Calculated properties

When unstrained ZnO (phase not stated) is measured, the band gap is 3.37 eV (intrinsic ZnO). B1 zinc(II) oxide (+0.75% uniaxial strain along [001]) was studied in SCAN+rVV10, where its theoretical electronic band gap equals 1.43 eV.
Experimentally, unstrained InSe (P-6m2) has a band gap of 1.31 eV (4 K, near-band-edge photoluminescence peak). epsilon-InSe (P-6m2) (+2.4% uniaxial strain along [0001]) was studied in HSE06+D3, where its theoretical electronic band gap equals 1.39 eV.
tetragonal Be5Se2Te3 (No. 119) (at 12 GPa) was studied in sX-LDA, where its theoretical electronic band gap equals 1.82 eV.
Within LDA, trigonal Al2Ga2Sb3As (No. 156) is found to have a theoretical electronic band gap of 0.00 eV.
K2SrMgBi2 (P-4m2) was studied in HSE, where its theoretical electronic band gap equals 0.97 eV.
orthorhombic NbInSn (No. 63) (on the lattice of ZrInSn) was studied in HSE, where its theoretical electronic band gap equals 0.00 eV.
Within vdW-DF2, monoclinic Cs2TiCl4Br2 (No. 12) (on the lattice of Cs2HfCl4Br2) is found to have a theoretical electronic band gap of 1.65 eV.
tetragonal Cs2MgCl4 (No. 139) was studied in HSE, where its theoretical electronic band gap equals 6.19 eV.
TiSnPtSe6 (P312) (at 6 GPa) was studied in optB88-vdW, where its theoretical electronic band gap equals 0.00 eV.
Within HSE, tetragonal CeCuOS (No. 129) (remark: doubtful) is found to have a theoretical electronic band gap of 2.21 eV.
Measurements on LiZnP (F-43m) find a band gap of 2.04 eV (half-Heusler). cubic lithium zinc phosphide (No. 216) was studied in GGA-PBEsol, where its theoretical electronic band gap equals 1.14 eV.
Within HISS+SOC, monoclinic Pt2Br5ClI2 (No. 8) is found to have a theoretical electronic band gap of 1.10 eV.
Within GGA-PBEsol, orthorhombic NbSi4C5 (No. 44) is found to have a theoretical electronic band gap of 0.00 eV.
monoclinic LuSc2S4 (No. 12) was studied in r²SCAN, where its theoretical electronic band gap equals 0.00 eV.
Within GGA-PBEsol, rhombohedral NaLaSSe (No. 160) is found to have a theoretical electronic band gap of 2.25 eV.
monoclinic Y2InGaSe (No. 8) was studied in LDA, where its theoretical electronic band gap equals 0.00 eV.
Within HISS, zircon-type BVO is found to have a theoretical electronic band gap of 4.37 eV.
Within GGA-PBEsol, rhombohedral NaLi2As (No. 160) is found to have a theoretical electronic band gap of 0.30 eV.
trigonal Cs2PdF6 (No. 164) (at 5 GPa) was studied in HSE, where its theoretical electronic band gap equals 4.32 eV.
hexagonal cesium magnesium tribromide (No. 194) (on the lattice of CsMgCl3) was studied in HSE, where its theoretical electronic band gap equals 5.61 eV.
Within HSE, tetragonal BeAg2TiS4 (No. 121) (-2% uniaxial strain along [100]) is found to have a theoretical electronic band gap of 1.95 eV.
In the lab, unstrained Nb2O5 (amorphous) shows a band gap of 3.4 eV. R-niobium(V) oxide (-1% uniaxial strain along [001]) was studied in HSE, where its theoretical electronic band gap equals 3.75 eV.
Within rev-vdW-DF2, hexagonal AuSe2 (No. 194) is found to have a theoretical electronic band gap of 0.00 eV.
rhombohedral Ga6AlSb7 (No. 160) was studied in HSE, where its theoretical electronic band gap equals 0.85 eV.
In the lab, unstrained BiSBr (Pnma) shows a band gap of 1.95 eV (experimental value quoted from Springer Materials). monoclinic bismuth sulfide bromide (No. 11) (-0.8% biaxial strain in the (100) plane) was studied in DD-r2SCANH, where its theoretical electronic band gap equals 2.55 eV.
RhGaS (Pmn21) (-2% uniaxial strain along [010]) was studied in HISS, where its theoretical electronic band gap equals 0.94 eV.
TiTaS3Se (P3m1) (on the lattice of HfTaS3Se) was studied in r2SCAN+rVV10, where its theoretical electronic band gap equals 0.00 eV.
Within GW (G0W0@HSE06), In2Al3N5 (R3m) is found to have a theoretical electronic band gap of 2.49 eV.
Ga2AlN2P (Imm2) was studied in HSE, where its theoretical electronic band gap equals 1.07 eV.
Within mBJ, orthorhombic TiSnO4 (No. 65) (on the lattice of HfSnO4) is found to have a theoretical electronic band gap of 2.58 eV.
Within r²SCAN, monoclinic Na4AuIBrCl (No. 10) (+1.6% uniaxial strain along [001], other dimensions held) is found to have a theoretical electronic band gap of 2.76 eV.
Within revPBE0, rhombohedral MgLu2GeO6 (No. 146) (+2.4% biaxial strain in the (0001) plane, other dimensions held) is found to have a theoretical electronic band gap of 6.26 eV.